Simulation summary

| formula | space group | lab value | functional | result |
|---|---|---|---|---|
| LuRu2Si2 | I4/mmm | a = 4.136, c = 9.417 Å | DFT (PBE) | unit-cell parameter a 4.158 Å; lattice parameter c 9.473 Å |
| zinc tin antimonide | P-4m2 | ZnSnSb2 (phase not stated): band gap = 0.4 eV (298 K) | AM05 | calculated bandgap 0.00 eV |